{"formula": "amorphous In-Ga-Zn oxide (In:Ga:Zn = 2:3:1)", "case": "Zn atom (bonded to 4 O; 3.92 Å from the defect) at an O vacancy holding one H (charge -1; as H on metal; the missing O was bonded to 1 In, 2 Ga and 1 Zn; nearest metals Zn at 1.5 Å, Ga at 1.8 Å, Ga at 2.1 Å, Zn at 2.6 Å and In at 3.6 Å)", "xc": "DFT (r2SCAN)", "remark": "not checked against measurements; a learned potential made the glass; metals trap two of the electrons, and in HSE06 such forms are almost never as stable as charge +1; without the cell's charged background, about 0.2 eV higher per unit of positive charge; with the core hole its sign may differ", "initial-state Zn 1s binding energy relative to the average for zinc in the defect-free film [eV]": -0.06, "initial-state chemical shift of the Zn 1s XPS binding energy from the same atom's defect-free value [eV]": -0.23}
{"formula": "3C-carborundum", "case": "tantalum substituting for silicon (Ta_Si), N_defect = 1e20 cm^-3, charge state +1, free-carrier scattering omitted", "xc": "HSE06 (partly with r2SCAN force constants) + T-matrix and Boltzmann transport", "remark": "the same calculation in r2SCAN missed its lab check on dopants that give free carriers; from a small supercell, whose images affect the defect strongly", "κ_L (300 K, defect mass perturbation only) [W/(m K)]": 182}
{"formula": "Na1 Sn5", "sg": "P-42_1m", "xc": "DFT (r2SCAN)", "lattice parameter a [angstrom]": 6.342, "c-axis length [angstrom]": 8.962, "experiment": "a = 6.285, c = 8.794 Å"}
{"formula": "PtSi", "sg": "Pnma", "case": "free-standing 0.45 nm diameter [100] nanowire, 6 atoms per repeat, as Pt3Si3", "xc": "PBEsol on rescaled r2SCAN geometries", "remark": "not checked against measurements; partly reconstructed from the ideal cut", "formation energy per atom relative to the parent bulk crystal at 0 K [eV/atom]": 1.569, "surface excess energy based on nominal area at 0 K [J m-2]": 1.90}
{"formula": "Pb-substituted anatase TiO2 with 1 Pb on the Ti sublattice and 1 vacancy on the O sublattice per 8 f.u.", "case": "T = 0 K, single domain, strain fixed at the zero-stress geometry, most favorable configuration found, SG Cm, ideal anatase cell axes, a ≤ b", "xc": "DFT (PBEsol)", "remark": "the same calculation in r2SCAN+rVV10 missed its lab check; the anatase cell is partly reconstructed; the cell is polar, so this may be a frozen ferroelectric's response", "ε_r along a between E = −1 and +1 MV/cm": 41.3, "electric-field-induced polarisation in the a direction at 1 MV/cm [μC/cm²]": 3.56, "energy storage density (ESD) for a field of 1 MV/cm parallel to a [J/cm³]": 1.74}
{"formula": "amorphous GaZnO_x (Ga/Zn = 5/1)", "case": "Zn atom (neighbours O at 1.97, 1.98, 1.99, 2.20 and 2.33 Å; nearest metal Ga at 2.90 Å; 4.15 Å from the defect) at an O vacancy holding one H (charge 0; as H on metal; the missing O was bonded to 2 Ga and 1 Zn; nearest metals Ga at 1.7 Å, Ga at 1.8 Å, Zn at 2.4 Å, Ga at 2.9 Å and Ga at 3.1 Å)", "xc": "HSE06 on r2SCAN geometries", "remark": "a learned potential made the glass; this form is never the stable one in HSE06", "atomic s spin population ρ_s in the PAW sphere [electrons]": 0.002, "α minus β p-electron population in the atom's PAW sphere [electrons]": 0.002, "d-projected spin population within the atomic PAW sphere [electrons]": 0.001}
{"formula": "C", "sg": "Fd-3m", "case": "Cu on C's site, charge +1, spin 1, about C3v symmetry, nucleus: C with 4 C at 1.52 to 1.55 Å, 3.92 Å from the atom with the most spin, mean of 6 alike", "xc": "r2SCAN on HSE06 geometries", "remark": "in a test radical the isotropic part was over 25% off the all-electron value", "carbon-13 contact hyperfine coupling [MHz]": 14.1, "¹³C anisotropic hyperfine parameter b (A∥ = a + 2b) [MHz]": 2.55}
{"formula": "bare Rh(111) surface", "case": "surface Rh atom (bonded to 9 Rh, and to O of the adsorbate; 0.1 Å above the adsorbate-free surface's top heavy atom; one of 3 alike) beside intact adsorbed O2, adsorption density 1.01 nm⁻²", "xc": "r2SCAN+rVV10", "shortest Rh–Rh bond length [angstrom]": 2.66, "d_max(Rh–Rh) [angstrom]": 2.74, "bond length between surface Rh and adsorbate O [angstrom]": 2.08}
{"formula": "gas-phase reaction SiCl3(CH2CH2CH3) + Si(OCH3)(OSiH3)3 → SiCl2(OCH3)(CH2CH2CH3) + SiCl(OSiH3)3", "case": "second reactant: a molecular model of a methoxy group; surface modeled: silica", "xc": "transition-state theory with Eckart tunneling on PBE0-D3(BJ)//ωB97X-D3(BJ)", "remark": "not checked against measurements; part of the path wasn't followed, so the barrier may be higher", "log10 of the high-pressure-limit rate constant (cm³ molecule⁻¹ s⁻¹) at 100 °C": -32.7, "log10 of the high-pressure-limit rate constant (cm³ molecule⁻¹ s⁻¹) at 200 °C": -29.6, "log10 of the high-pressure-limit rate constant (cm³ molecule⁻¹ s⁻¹) at 300 °C": -27.6, "log10 of the high-pressure-limit rate constant (cm³ molecule⁻¹ s⁻¹) at 400 °C": -26.1}
{"formula": "magnesium–rhodium neutral-atom pair in isolation", "case": "in the lowest electronic state located", "xc": "scalar-relativistic r2SCAN", "energy of the highest occupied orbital at an internuclear distance of 1.1 Å [eV]": -3.22, "energy of the highest occupied orbital at an internuclear distance of 1.2 Å [eV]": -3.60, "energy of the highest occupied orbital at an internuclear distance of 1.3 Å [eV]": -4.21, "energy of the highest occupied orbital at an internuclear distance of 1.4 Å [eV]": -4.54, "energy of the highest occupied orbital at an internuclear distance of 1.5 Å [eV]": -4.36, "energy of the highest occupied orbital at an internuclear distance of 1.6 Å [eV]": -4.53}
{"formula": "Ta2N (tantalum heminitride)", "sg": "P-31m", "case": "bound F–vacancy pair, with the vacancy on the Ta site,, F coordinated by 3 Ta and 3 N, vacancy formation energy included, F from HF releasing H2, removed Ta referenced to elemental Ta", "xc": "r2SCAN+rVV10 on rescaled r2SCAN geometries", "remark": "not checked against measurements", "solution energy E_sol excluding zero-point energy [eV]": 2.39, "E_sol incl. r2SCAN ZPE [eV]": 2.34}
{"formula": "monoclinic zirconium(IV) oxide", "sg": "P2_1/c", "case": "lanthanum interstitial defect (La_i), lowest-energy structure on the migration pathway", "xc": "DFT (PBEsol)", "remark": "a rival form or path lies close; not checked against measurements", "V_rel (q = +3, E_F = VBM) [Å^3]": 28.9, "Ω_rel for q = +3 with E_F at the conduction-band minimum [Å^3]": 31.7}
{"formula": "t-phase HfO2 (P42/nmc) with 6.25% Ca (cation-site basis) and 3.12% compensating O vacancies (O-site basis)", "case": "film constrained in plane to the (111) net of the polar phase, biaxially strained by -2%, own lowest-energy orientation, alloy modeled by one Hf30Ca2O62 SQS", "xc": "DFT (r2SCAN)", "remark": "not checked against measurements; the tetragonal cell is distorted, and is tetragonal only on average", "smallest pseudocubic lattice constant [angstrom]": 5.078, "intermediate axis length of the pseudocubic unit cell [angstrom]": 5.110, "largest pseudocubic lattice parameter [angstrom]": 5.134}
{"formula": "aluminum at the Σ3 (111)[1-10] symmetric tilt grain boundary in fcc iridium", "case": "site of lowest segregation energy, one solute atom per 0.77 nm²", "xc": "DFT (r2SCAN)", "closest Al-Ir separation at the solute atom [angstrom]": 2.71, "net Bader charge of the Al solute [e]": 2.31, "Voronoi atomic volume of segregated Al [Å^3]": 14.1}
{"formula": "amorphous In-Ga-Zn-O (In:Ga:Zn = 5:1:6)", "case": "In atom (bonded to 5 O at 2.08 to 2.17 Å), non-defective cell, melt-quench realization 4", "xc": "HSE06 on r2SCAN geometries", "remark": "such values missed their lab check, which had only other elements; a learned potential made the glass", "¹¹⁵In nuclear quadrupole coupling constant (C_Q) [MHz]": 122}
{"formula": "a-SiC:H with 42 at.% H (modeled as Si40C44H60)", "case": "one Xe atom, at the migration bottleneck of one glass model, centred 1.59 Å from the nearest atom before gas insertion, tightest contact 2.15 Å from guest Xe to host H", "xc": "transition-state theory on r2SCAN+rVV10", "remark": "not checked against measurements; the glass is a bond-switching model; uncertain by an order of magnitude or more; a real film may be far more permeable", "base-10 logarithm of the gas permeability of that cell in mol/(m·s·Pa) at 25 °C in the dilute limit": -65.0, "base-10 logarithm of the gas permeability of that cell in mol/(m·s·Pa) at 200 °C in the dilute limit": -46.4, "base-10 logarithm of the gas permeability of that cell in mol/(m·s·Pa) at 400 °C in the dilute limit": -36.9}
{"formula": "amorphous TiO2 with 4.1 OH/nm²", "case": "MoCl5 adsorbed on a full inhibitor layer of (dimethylamino)trimethylsilane (bound by SiMe3(NMe2) + H* → SiC3H9* + C2H7N; 3.4 per nm²), less one molecule per cell,, 1.46 nm² surface unit cell", "xc": "transition-state theory on HSE06-D3(BJ)//r2SCAN+rVV10", "remark": "not checked against measurements; one patch of a glass that a learned potential made; with estimated vibrations", "Arrhenius activation energy of molecular desorption at 400 °C [eV]": 0.97, "log10 of the first-order rate constant for molecular desorption in s⁻¹ at 250 °C": 9.2, "log10 of the first-order rate constant for molecular desorption in s⁻¹ at 400 °C": 11.3, "log10 of the first-order rate constant for molecular desorption in s⁻¹ at 550 °C": 12.6}
{"formula": "reaction Mo((CH3)3CN)2N* → Mo((CH3)3CN)2* + N* on Mo/N-terminated β-Mo2N(001)", "xc": "optB88-vdW//rev-vdW-DF2", "remark": "the same calculation in rev-vdW-DF2 missed its lab check; the program warned about an electronic state", "reaction barrier measured from the adsorbed reactant [eV]": 0.62}
{"formula": "sellaite (magnesium difluoride)", "case": "sulfur substituting for fluorine (S_F), at the chemical-potential limit giving the lowest formation energy, Δμ(S) = 0 eV, Δμ(F) = -4.09 eV (elemental references)", "xc": "r2SCAN with HSE06 band edges", "remark": "an unsure finite-size correction; not checked against measurements", "E_f(q = +4, E_F = E_VBM) [eV]": -5.61, "E_f(q = +3, E_F = E_VBM) [eV]": -4.83, "E_f(q = +2, E_F = E_VBM) [eV]": -2.42}
{"formula": "single F-for-O substitution in a low-density model of amorphous InGaZnO4 at 4.75 g/cm³", "case": "averaged over sites", "xc": "DD-PBE0", "remark": "a learned potential made the glass; not checked against measurements; the sites that gave a value needn't be typical", "incorporation energy of ½F2 into the O vacancy (initial charge +2, final charge +1, Fermi energy at the CBM, negative if exothermic) [eV]": -5.76}
{"formula": "Al3Ti", "sg": "I4/mmm", "case": "interstitial Cl, D022 structure", "xc": "r2SCAN + defect scattering theory", "remark": "not checked against measurements; a host atom left its site as it relaxed", "direction-averaged residual resistivity per atomic percent in the dilute limit [μΩ cm per at.%]": 17.2, "a-axis residual resistivity per atomic percent in the dilute limit [μΩ cm per at.%]": 15.6, "Δρ_0,c per at.% in the dilute limit [μΩ cm per at.%]": 20.5}
{"formula": "CCHCHCC(a) → CHCHC(a) + C2(a), Al3Sc(111), Al/Sc termination", "xc": "harmonic transition-state theory on r2SCAN+rVV10//rev-vdW-DF2", "remark": "the same calculation in rev-vdW-DF2 missed its lab check on barriers; the surface itself rearranges", "log10 of the forward rate coefficient in s⁻¹ at 200 °C": 1.6, "log10 of the forward rate coefficient in s⁻¹ at 300 °C": 3.5, "log10 of the forward rate coefficient in s⁻¹ at 400 °C": 4.7, "log10 of the reverse rate constant in s⁻¹ at 300 °C, per site at unit coverages": 2.1}
{"formula": "AlN (aluminium nitride)", "case": "nitrogen-on-aluminum antisite defect (N_Al), charge +1, spin 1/2, about Cs symmetry, nucleus: Al with 4 N at 1.86 to 2.11 Å, 3.12 Å from the atom with the most spin", "xc": "r2SCAN on HSE06 geometries", "remark": "the sign means little, as η is near 1", "e²qQ/h of ²⁷Al [MHz]": 10.4}
{"formula": "transition state of the gas-phase reaction HfCp2Cl2 + Si(OH)(CH3)(OSiH3)2 → Hf(OSi(CH3)(OSiH3)2)Cp2Cl + HCl", "case": "singlet path; second reactant: a molecular model of a silanol beside a methyl; surface modeled: a low-k organosilicate", "xc": "ωB97X-D3(BJ)", "length of the Hf-Cl bond being cleaved [angstrom]": 3.38, "Hf-Cl Mayer bond order (breaking bond)": 0.37, "length of the H-O bond being cleaved [angstrom]": 1.11, "H-O Mayer bond order (breaking bond)": 0.52, "incipient Hf–O bond distance [angstrom]": 2.14, "Mayer bond order between the bond-forming Hf and O atoms": 0.58}
{"formula": "Si2H6* → SiH3SiH2* + H* on Co/Si-terminated CoSi2(110)", "xc": "harmonic transition-state theory on RPBE//rev-vdW-DF2", "remark": "a bond is so stretched that an adsorbate may be little more than its pieces; it probably has a faster way to split; no saddle was found on the path; a reactant or product has no intact minimum; further bonds break past the saddle", "log10 of the reverse rate constant in s⁻¹ at 300 °C, per site at unit coverages": 4.1}
{"formula": "quartz-type germanium(IV) oxide", "case": "copper interstitial defect (Cu_i)", "xc": "DD-RSH-CAM", "remark": "a lower state may be missing; this method missed its lab check on levels", "zero-phonon line (ZPL) for hole capture at q = +1 [eV]": 4.81, "Franck-Condon shift d_FC for capture of a hole by a center of charge +1 [eV]": 1.38, "mean energy of the phonons coupled to hole capture by a centre of charge +1 [meV]": 60, "ΔE_b (classical, nonradiative hole capture, q = +1) [eV]": 2.15, "luminescence band maximum for radiative capture of a hole by the defect with charge +1 [eV]": 3.44, "emission bandwidth at room temperature for hole capture by a center of charge +1 [eV]": 0.75}
{"formula": "amorphous In-Ga-Zn-O (In:Ga:Zn = 5:1:3)", "case": "O atom (bonded to 3 In and 1 Zn; 2.41 Å from the defect) at interstitial H (charge -1; as H on metal; nearest metals In at 1.9 Å, In at 1.9 Å, In at 2.5 Å, In at 2.8 Å and Zn at 3.3 Å)", "xc": "DFT (r2SCAN)", "remark": "such values missed their lab check; a learned potential made the glass; usually not the lowest form at this charge", "¹⁷O quadrupolar coupling constant C_Q [MHz]": 3.17, "quadrupolar asymmetry parameter η_Q": 0.59}
{"formula": "SiHI/IrSi(011), Si-terminated, axes b < a < c", "xc": "r2SCAN+rVV10//rev-vdW-DF2", "remark": "the same calculation in rev-vdW-DF2 missed its lab check", "ΔE_f (vs. SiH4(g), HI(g), H2(g)) [eV]": -2.71}
{"formula": "otherwise clean Si(001)-2×1", "case": "reaction BCl* → B* + Cl* (decomposition of an adsorbed fragment; the group's Cl moves to a surface Si atom that is bonded to its site) bridging neighbouring atoms of two dimers in one row (Si and Si), 2.36 nm² cell", "xc": "rev-vdW-DF2//r2SCAN+rVV10", "remark": "not checked against measurements; a state with two lone dangling bonds may have a lower, spin-polarized form; the surface rearranged as it relaxed", "ΔE_rxn [eV]": 0.02}
{"formula": "a-WO3 surface (4.1 OH nm⁻²) representing the native oxide of tungsten", "case": "reaction C2H3O2* + H2O → AcOH + OH* at a full inhibitor layer of acetic acid (bound by AcOH + OH* → C2H3O2* + H2O; 3.4 per nm²), 1.46 nm² surface unit cell", "xc": "optB88-vdW//r2SCAN+rVV10", "remark": "r2SCAN+rVV10 missed its lab check on layers' densities and losses; a higher saddle may lie on the way; one patch of a glass that a learned potential made", "TS energy relative to separated reactants [eV]": 0.90}
{"formula": "IrAl thermal ALD on Al/Ir-terminated IrAl(110) using sequential Ir(CH2CHCH2)(CO)3, Al(N(CH3)2)3 and H2 pulses", "case": "doses: 10 Pa for 2 s then 100 Pa for 10 s then 100 Pa for 10 s, with 5 s purges", "xc": "a mean-field microkinetic model on rev-vdW-DF2 (worse than guessing on published processes)", "remark": "this model missed its lab check; growth from the precursor alone may be false; the model has no sink for the precursor's carbon, so any that stays limits growth; self-limited growth, off the film's composition", "net Al gain per ALD cycle at a substrate temperature of 400 °C [atoms/nm²]": 35, "net Ir gain per ALD cycle at a substrate temperature of 400 °C [atoms/nm²]": 22}
{"formula": "a-SiN:H with 20 at.% H (Si44N62H26 model)", "case": "reaction Si-N + H2S → Si-SH + H-N of one molecule with one Si-N bond, at one 1.79 Å bond picked for a low transition state, for a low product and as typical, with the attacked Si bonded to 1 H and 3 N, and the leaving N to 1 H and 2 Si at angles of 109° and 136° to the bond", "xc": "PBE0-D3(BJ) on r2SCAN+rVV10 geometries", "remark": "barely checked against measurements; the glass is a bond-switching model; probably about 0.2 eV too low, to judge by coupled cluster on molecules; includes a lasting rearrangement of the glass", "ΔE‡ (relative to the separated gas molecule and glass) [eV]": 0.01}